Simulation summary

CdHgS2 [Pna21]; HSE06 hybrid DFT; calculated widest gap in the density of states around EF 1.295 eV; calculated electronic gap between occupied and empty levels 1.295 eV
lithium niobite (LiNbO2), substitutional In impurity at the Li site (In_Li), 1 in 8; DFT-LDA; calculated widest gap in the density of states around EF 1.183 eV; calculated electronic gap between occupied and empty levels 1.183 eV
BiNa2SbTe4 [P2/m], neutral Sb-on-Bi antisite (Sb_Bi), 32-atom cell; HSE06 hybrid DFT; calculated widest gap in the density of states around EF 1.281 eV; calculated electronic gap between occupied and empty levels 1.281 eV
NbBiBa2O6 [C2/c]; AM05; calculated widest gap in the density of states around EF 2.151 eV; calculated electronic gap between occupied and empty levels 2.151 eV [experiment: NbBiBa2O6 (double perovskite, R-3): band gap 2.8 eV (film, 300 K, UV-vis-NIR absorption)]
TiS3 [P21/m]; r2SCAN meta-GGA; calculated widest gap in the density of states around EF 0.499 eV; calculated electronic gap between occupied and empty levels 0.499 eV [experiment: band gap 1.3 eV]
chalcopyrite silver selenogallate [I-42d]; HSE06 hybrid DFT; calculated widest gap in the density of states around EF 1.391 eV; calculated electronic gap between occupied and empty levels 1.391 eV [experiment: band gap 1.83 eV]
wolframite-type gallium orthotantalate, substitutional Hg impurity at the Ga site (Hg_Ga), 1 in 4; SCAN; calculated widest gap in the density of states around EF 2.893 eV; calculated electronic gap between occupied and empty levels 0.000 eV [experiment: undoped GaTaO4 (P2/c): band gap 4.61 eV (powder, diffuse reflectance)]
cubic barium zirconium oxide [Pm-3m]; HSE06 hybrid DFT; calculated widest gap in the density of states around EF 4.711 eV; calculated electronic gap between occupied and empty levels 4.711 eV [experiment: band gap 5.0 eV (perovskite, powder, optical spectroscopy)]
tristrontium aluminate [I4/mmm], substitutional S impurity at the O site (S_O) (next to 2 Al), 1 in 24; HSE06 hybrid DFT; calculated widest gap in the density of states around EF 2.888 eV; calculated electronic gap between occupied and empty levels 2.888 eV [experiment: undoped Sr3Al2O6 (Pa-3): band gap 6.3 eV]
MgCd3Te4 [Cm]; HSE06 hybrid DFT; calculated widest gap in the density of states around EF 1.905 eV; calculated electronic gap between occupied and empty levels 1.905 eV
Al3NP2 [P-4m2], neutral N-on-P antisite (N_P) (site 1 of 3), 48-atom cell; B3LYP; calculated widest gap in the density of states around EF 1.653 eV; calculated electronic gap between occupied and empty levels 1.653 eV
Y2NiF8 [C2/m], neutral Xe interstitial, 33-atom cell; HISS; calculated widest gap in the density of states around EF 6.434 eV; calculated electronic gap between occupied and empty levels 6.434 eV; total spin moment ms of the cell 6 μ_B; highest spin moment of any atom 1.807 μ_B
lead(II) titanate [P21/m], substitutional Sb impurity at the Pb site (Sb_Pb), 1 in 6; DD-RSH-CAM (remark: doubtful); calculated widest gap in the density of states around EF 2.795 eV
M-yttrium orthoniobate, substitutional Zn impurity at the Nb site (Zn_Nb), 1 in 4; BLYP; calculated widest gap in the density of states around EF 3.006 eV; calculated electronic gap between occupied and empty levels 0.000 eV [experiment: undoped YNbO4 (C2/c): band gap 4.1 eV]
CdCs3Cl5 [I4/mcm], neutral Cl vacancy defect (Vac_Cl) (6-fold site), 36-atom cell; HSE06 hybrid DFT; calculated widest gap in the density of states around EF 2.267 eV; calculated electronic gap between occupied and empty levels 1.540 eV; total spin moment ms of the cell 1 μ_B; highest spin moment of any atom 0.169 μ_B
Zn3Mg5O8 [I4/mmm], substitutional Cd impurity at the Mg site (Cd_Mg) (site 2 of 2), 1 in 10; PBEsol+SOC; calculated widest gap in the density of states around EF 1.289 eV; calculated electronic gap between occupied and empty levels 1.289 eV
hexagonal gallium monotelluride, substitutional Pt impurity at the Te site (Pt_Te), 1 in 16; DD-RSH-CAM; calculated widest gap in the density of states around EF 0.717 eV; calculated electronic gap between occupied and empty levels 0.717 eV [experiment: GaTe (P63/mmc): smallest direct gap 1.45 eV (film, optical transmission)]
pyrochlore lanthanum zirconium oxide, substitutional Te impurity at the Zr site (Te_Zr), 1 in 8; r²SCAN+rVV10; calculated widest gap in the density of states around EF 3.402 eV; calculated electronic gap between occupied and empty levels 3.402 eV
ZnMgO2 [Pmc21], substitutional P impurity at the O site (P_O) (next to 3 Mg and 1 Zn), 1 in 16; HSE06 hybrid DFT; calculated widest gap in the density of states around EF 1.115 eV; calculated electronic gap between occupied and empty levels 1.115 eV; total spin moment ms of the cell 1 μ_B; highest spin moment of any atom 0.412 μ_B [experiment: Mg0.5Zn0.5O (alloy): band gap 4.5 eV (film)]
AgAlSe2O8 [C2/m], In substituting for Al, 1 in 4; HSE06 hybrid DFT; calculated widest gap in the density of states around EF 3.435 eV; calculated electronic gap between occupied and empty levels 3.435 eV
BaH5O3Br [P4/nmm]; rVV10; calculated widest gap in the density of states around EF 4.534 eV; calculated electronic gap between occupied and empty levels 4.534 eV
Cd2BeMgTe4 [P1], substitutional P impurity at the Te site (P_Te) (site 1 of 4), 1 in 16; HSE06 hybrid DFT; calculated widest gap in the density of states around EF 2.137 eV; calculated electronic gap between occupied and empty levels 0.000 eV
Hg2CdSeTe2 [Imm2]; HSE06 hybrid DFT; calculated widest gap in the density of states around EF 0.250 eV; calculated electronic gap between occupied and empty levels 0.250 eV
MoNiF6 [R-3]; HSE06 hybrid DFT (remark: doubtful); calculated widest gap in the density of states around EF 2.287 eV
akimotoite (magnesium metasilicate), substitutional Fe impurity at the Si site (Fe_Si), 25% Fe; r²SCAN+rVV10 (remark: doubtful: the run may have ended in a false, metastable or unconverged electronic or spin state); calculated widest gap in the density of states around EF 2.291 eV; calculated electronic gap between occupied and empty levels 0.000 eV [experiment: undoped MgSiO3 (enstatite, Pbca): band gap 8.8 eV (300 K, normal-incidence specular reflectance)]
CsB2TaO6 [Pmn21]; DFT (PBEsol); calculated widest gap in the density of states around EF 3.383 eV; calculated electronic gap between occupied and empty levels 3.383 eV
Ti2GeO6 [C2/c]; HSE06 hybrid DFT; calculated widest gap in the density of states around EF 5.561 eV; calculated electronic gap between occupied and empty levels 5.561 eV
Al3Ga4P3As4 [Cm], neutral As-on-Al antisite (As_Al) (next to 1 As and 3 P), 28-atom cell; DFT (PBEsol); calculated widest gap in the density of states around EF 0.226 eV; calculated electronic gap between occupied and empty levels 0.226 eV
Pb4CdS5 [Immm]; HSE06 hybrid DFT; calculated widest gap in the density of states around EF 1.057 eV; calculated electronic gap between occupied and empty levels 1.057 eV
magnesium fluorotitanate [Fm-3m]; HSE06 hybrid DFT; calculated widest gap in the density of states around EF 6.862 eV; calculated electronic gap between occupied and empty levels 6.862 eV
ceria (CeO2) [Fm-3m]; r2SCAN meta-GGA; calculated widest gap in the density of states around EF 2.164 eV; calculated electronic gap between occupied and empty levels 2.164 eV [experiment: band gap 3.19 eV]
ZnMgSe2 [Cm], neutral Mg-on-Zn antisite (Mg_Zn) (site 3 of 3), 24-atom cell; AM05; calculated widest gap in the density of states around EF 2.130 eV; calculated electronic gap between occupied and empty levels 2.130 eV